DFT results

CrSi₂ (space group Cccm), spin polarization neglected
functional: DFT (r2SCAN)
G-modulus: 183 GPa
Young's modulus: 428 GPa
observed: CrSi2 (P6222): shear modulus = 153.3 GPa (single crystal), Young's modulus = 347 GPa

Ni₂SrAs₂ (space group P4/nmm)
functional: DFT (r2SCAN)
G-modulus: 47 GPa
Young's modulus: 122 GPa